Calculated properties

full-Heusler NbFe2Al | PBEsol | volume 12.5 Å³ per atom
GaAl3O6 (R-3), +2% biaxial strain in the (0001) plane, other dimensions held | HSE06@PBE | calculated band gap 5.98 eV; vs experiment: GaAl3O6 (alloy, R-3c): band gap 7.88 eV (film, XPS energy-loss onset)
CaCO3 (Pnma, No. 62), (001)-plane biaxial strain: +2.4% | SCAN | calculated band gap 5.52 eV
ZrVAl6 (P4/mmm, No. 123) | PBEsol | volume 15.8 Å³ per atom
GaAlNAs (P3m1, No. 156) | revPBE+D3 | density of states within about 0.2 eV of the Fermi level 0.100 states/eV per atom
NbMoS4 (P-6m2, No. 187), uniaxial strain ε = +1.5% along [11-20] | MS2 | density of states within about 0.2 eV of the Fermi level 0.423 states/eV per atom
HfW2Ti5C8 (C2/m) | PET-OMat-S (machine-learned potential) | lowest optical phonon at the zone centre (negative if imaginary) 69.34 cm⁻¹
HfWCN (P3m1, No. 156) | PBE | resistivity times mean free path, ρλ (in the basal plane) 10.92 10⁻¹⁶ Ω m² | resistivity times mean free path, ρλ (along c) 116.1 10⁻¹⁶ Ω m²